First-principles data

- CoPdAuAgSn₄ (Cm, no. 8): PET-OMat-S (machine-learned potential) (remark: without LO-TO splitting) highest phonon wavenumber at q = 0 (without LO–TO splitting) 199 cm-1
- Ge₄P₅N₃ (R3, no. 146): PET-OMat-S (machine-learned potential) (remark: without LO-TO splitting) highest phonon wavenumber at q = 0 (without LO–TO splitting) 715 cm-1
- Ta2V2HfCr7Mo4 (I-42m): SevenNet-l3i5 (machine-learned potential) (remark: without LO-TO splitting) highest phonon wavenumber at q = 0 (without LO–TO splitting) 289 cm-1
- Sr₂CaSn₃O₉ (Pm, no. 6): rigid-ion Morse (force field) (remark: without LO-TO splitting) highest phonon wavenumber at q = 0 (without LO–TO splitting) 843 cm-1
- Ti₄CoCu (P4/mmm, no. 123): MACE-MPA-0 (machine-learned potential) (remark: without LO-TO splitting) highest phonon wavenumber at q = 0 (without LO–TO splitting) 296 cm-1
- LiBi₄Nb₃O₁₄ (C2/c, no. 15): r2SCAN (remark: without LO-TO splitting) highest phonon wavenumber at q = 0 (without LO–TO splitting) 851 cm-1
- ordered Na₀.₇₅Li₀.₂₅AlC (P-6m2, no. 187): PET-OMAD-S (machine-learned potential) (remark: without LO-TO splitting) highest phonon wavenumber at q = 0 (without LO–TO splitting) 733 cm-1
- CrTe2, sheet: PET-OMat-S (machine-learned potential) (remark: without LO-TO splitting) highest phonon wavenumber at q = 0 (without LO–TO splitting) 228 cm-1
- La₃ScSb₅ (P6₃/mcm, no. 193): PET-OMat-S (machine-learned potential) (remark: without LO-TO splitting) highest phonon wavenumber at q = 0 (without LO–TO splitting) 253 cm-1
- SnZrO₃ (Amm2, no. 38): r2SCAN (remark: without LO-TO splitting) highest phonon wavenumber at q = 0 (without LO–TO splitting) 580 cm-1
- niobium(IV) sulfide, two-dimensional structure, uniaxial strain of +1% in the sheet plane, transverse to the shortest primitive vector: r2SCAN (remark: without LO-TO splitting) highest phonon wavenumber at q = 0 (without LO–TO splitting) 401 cm-1
- Mg₂HgMnTe₄ (P3m1, no. 156): SevenNet-0 (machine-learned potential) (remark: not the ground state; without LO-TO splitting) highest phonon wavenumber at q = 0 (without LO–TO splitting) 246 cm-1
- IrSnTe4 (P2/m): rVV10 (remark: without LO-TO splitting) highest phonon wavenumber at q = 0 (without LO–TO splitting) 160 cm-1
- Lu₅Cu₄Al (P4/mmm, no. 123): PET-OMat-S (machine-learned potential) (remark: without LO-TO splitting) highest phonon wavenumber at q = 0 (without LO–TO splitting) 237 cm-1
- Mn₄Fe₄Ni (I4/mmm, no. 139): MEAM (force field) (remark: without LO-TO splitting) highest phonon wavenumber at q = 0 (without LO–TO splitting) 262 cm-1
- NbRhAl₅ (P4/mmm, no. 123): PBEsol (remark: without LO-TO splitting) highest phonon wavenumber at q = 0 (without LO–TO splitting) 368 cm-1
- Fe₅Al₃ (Cmmm, no. 65): LDA (remark: without LO-TO splitting) highest phonon wavenumber at q = 0 (without LO–TO splitting) 429 cm-1
- FeCo2Ni (I-4m2): r2SCAN (remark: without LO-TO splitting) highest phonon wavenumber at q = 0 (without LO–TO splitting) 297 cm-1
- Ta6ZrRu (I4/mmm): PET-MAD-S 1.6 (machine-learned potential) (remark: without LO-TO splitting) highest phonon wavenumber at q = 0 (without LO–TO splitting) 198 cm-1
- GaB2N2P (P3m1): PET-OMAD-S (machine-learned potential) (remark: without LO-TO splitting) highest phonon wavenumber at q = 0 (without LO–TO splitting) 1100 cm-1
- La₂Ni₂O₇ (Fd-3m, no. 227): PET-OMAD-S (machine-learned potential) (remark: without LO-TO splitting) highest phonon wavenumber at q = 0 (without LO–TO splitting) 507 cm-1
- sodium monouranate (Cmmm, no. 65): LDA+U (remark: without LO-TO splitting) highest phonon wavenumber at q = 0 (without LO–TO splitting) 722 cm-1
- Ni₈Ga (I4/mmm, no. 139): PBEsol (remark: without LO-TO splitting) highest phonon wavenumber at q = 0 (without LO–TO splitting) 276 cm-1
- wurtzite SiGe (P63mc): GFN1-xTB (tight binding) (remark: without LO-TO splitting) highest phonon wavenumber at q = 0 (without LO–TO splitting) 333 cm-1; vs lab value: Si0.5Ge0.5 (diamond-type random alloy, Fd-3m): highest zone-centre phonon = 490 cm⁻¹ (film, 300 K, Raman scattering)